compound  symmetry  method  E_f [eV/atom]  experimental value
Ta2AlC MAX phase  -  rev-vdW-DF2  -0.56  -
Mo2C  Pbcn, No. 60  r2SCAN-L  -0.12  formation enthalpy = -52.3 kJ/mol, or -0.181 eV/atom (orthorhombic, 298 K)
ScPd  Pm-3m, No. 221  revPBE+D3  -0.91  formation enthalpy = -179 kJ/mol, or -0.926 eV/atom
monoclinic Cu6Sn5  -  optB86b-vdW  -0.03  formation enthalpy = -0.07293 eV/atom (η', 298 K)